MgZn₃O₄ (C2/m), (001) face, 11.1 Å thick by HSE -> computed direct band gap 3.300 eV; vs lab value: Mg0.25Zn0.75O (alloy, wurtzite, P63mc): band gap 3.8 eV (film, 300 K, optical absorption)
Fe₃Al (Fm3̄m), niobium atom occupying an iron lattice site (Nb_Fe) (next to 4 Al and 4 Fe), sublattice concentration 1/24 by PBEsol+DMFT -> long-time d-shell moment in the paramagnet (maximum over sites) 2.224 μB, largest instantaneous d-electron local moment 2.547 μB
Hf₂Zn₃Ga (Pmm2), neutral hafnium vacancy (V_Hf) (next to 2 Ga, 2 Hf and 10 Zn), periodic cell with 36 atoms by HSE12s -> N(E) within ~0.4 eV of EF 0.372 states/eV per atom
MnPdS₂ (R3̄m), (112̄0) face, 9.3 Å thick by vdW-DF2 -> N(E) within ~0.2 eV of EF 0.592 states/eV per atom, spin polarization P close to the Fermi level 9.72 %, largest local spin magnetic moment μ_spin 3.666 μB
LuCd, (110)-oriented film, ≈13 Å thick, Cd → In substitution at the outermost Cd sites by GGA-PBEsol -> average distance from each atom to its closest neighbor 3.116 Å, height difference Δz between the highest and lowest atoms 10.41 Å, shortest interatomic distance between a substituted site and the remainder of the film 3.127 Å
LiVTiSe₄ (Cm), (010) face, 3.5 Å thick by PBEsol+DMFT -> long-time d-shell moment in the paramagnet (maximum over sites) 1.670 μB, largest instantaneous d-electron local moment 2.223 μB
YP₅ (P2₁/m), strontium atom occupying an yttrium lattice site (Sr_Y), sublattice concentration 1/6 by r²SCAN -> length of lattice vector a 4.984 Å, lattice parameter b 9.471 Å, c 5.408 Å, average bond length at the dopant site (8 nearest neighbors) 3.131 Å, lattice volume change on a per-atom basis 1.400 %
Cs₂K₂TeSe (Imma) by WC (remark: doubtful: it includes the strain energy of another functional's geometry) -> ΔH_mix relative to CsKSe (P4/nmm) and CsKTe (P4/nmm) 8.526 meV atom⁻¹
Zr₂NiZn₃, (101̄0)-oriented film, ca. 9 Å thick, in the ordered crystal's own setting by HSE -> total magnetic moment per atom 0.32 μB per atom
MgB₄ (Pnma), iron atom occupying a boron lattice site (Fe_B) (6-fold site), sublattice concentration 1/32 by r²SCAN -> length of lattice vector a 5.489 Å, lattice parameter b 4.402 Å, c 7.524 Å, average bond length at the dopant site (6 nearest neighbors) 1.980 Å, lattice volume change on a per-atom basis 2.335 %
ZrTiSe2Te2, neutral Se vacancy in a sheet, 36-atom cell, from the pure elements by GGA-PBEsol -> E_form 2.33 eV
MgCd₂ZnSe₄ (P4̄2m), neutral zinc on the cadmium site (Zn_Cd), relative to the pure elements, supercell of 32 atoms by HSE -> E_form -0.15 eV
Ba₂NF (R3̄m), (101̄0) face, 3.4 Å thick by r²SCAN+D3(BJ) -> surface formation energy 0.71 J/m^2
La₃IrPt (C2/m), (001) face, 9.4 Å thick by optB88-vdW -> vacuum work function 1.65 eV
Ba₃Ta₄O₁₂ (Im3̄m) by HSE -> N(E) within ~0.4 eV of EF 0.154 states/eV per atom, G_VRH 121.8 GPa, Hill-averaged Young's modulus 305.4 GPa, elastic constant C11 420.8 GPa, elastic constant C12 100.5 GPa, elastic constant C44 101.2 GPa
CuC4N2H4Cl2 (C2/m), sheet, 1 layer by r²SCAN+D3(BJ) -> direction-averaged hole mass mh (harmonic mean) 1.492 m_0, largest local spin magnetic moment μ_spin 0.611 μB
Y3RuGa3Ge2 (P-62m), (10-10) surface, 11.9 Å film by MS-PBEl (remark: doubtful: it includes the strain energy of another functional's geometry) -> surface formation energy 1.22 J/m^2
Sr₂Pt₄GaAl₃ (C222) by MS0 -> N(E) within ~0.4 eV of EF 0.464 states/eV per atom
Fe2Co4SiGe3 (Pmm2) by OFR2 -> total magnetic moment per atom 0.52 μB per atom
A15 Nb₃Pt by MS-PBEl -> N(E) within ~0.4 eV of EF 1.063 states/eV per atom
Np4As3P (Im-3m) by OFR2 (remark: doubtful: it includes the strain energy of another functional's geometry) -> formation energy from the elements -0.53 eV/atom
ZnTe (P6₄22), (112̄0) face, 11.4 Å thick by r²SCAN+rVV10 -> surface formation energy 0.54 J/m^2; vs lab value: ZnTe (F-43m): surface energy 0.56 J/m² ((110) face, fracture energy, fracture experiments)
ZrTi2WN2 (Amm2), (010) surface, 3.5 Å film by LDA -> N(E) within ~0.2 eV of EF 1.104 states/eV per atom
Mg₂Pb₃S₄Se (R3̄m), (112̄0) face, 6.0 Å thick by GGA-PBEsol -> surface formation energy 0.63 J/m^2
Mg2Zn5STe6 (R3m), neutral S-on-Te antisite (site 1 of 6), 42-atom cell by HSE -> average outward displacement of the defect's nearest neighbors -0.260 Å
ZnTa₂N₄ (I4₁/amd), copper atom occupying a zinc lattice site (Cu_Zn), sublattice concentration 1/4 by OFR2 (remark: doubtful: the moment doesn't fit the electron count, so bands are partly filled on this k-mesh) -> total magnetic moment per cell 0.707 μB, largest local spin magnetic moment μ_spin 0.303 μB
AgCuAl₂Se₄ (I4̄2m), (100) face, 5.6 Å thick by HISS+SOC -> E_vac − E_CBM 4.66 eV
Hf₂Ir (I4/mmm), (001) face, 5.2 Å thick by r²SCAN -> average distance from each atom to its closest neighbor 2.728 Å, vertical distance between the film's topmost and bottommost nuclei 2.968 Å, closest atom–atom distance 2.728 Å
Ti₂CAs (P6₃/mmc), aluminum atom occupying an arsenic lattice site (Al_As), 12.5% Al-doped by GGA-PBEsol -> N(E) within ~0.4 eV of EF 0.501 states/eV per atom
NbNi₁₄Zn (P4/mmm), neutral zinc on the nickel site (Zn_Ni) (site 3 of 5), relative to the pure elements, supercell of 32 atoms by MACE-MPA-0 (machine-learned potential) -> E_form -0.42 eV
TiMo₃, (010)-oriented film, ~9 Å thick ({110} of the parent cubic lattice) by mBEEF -> computed band gap Eg 0.00 eV
Ti₂NbC₂N (I4mm) by optB88-vdW -> computed band gap Eg 0.00 eV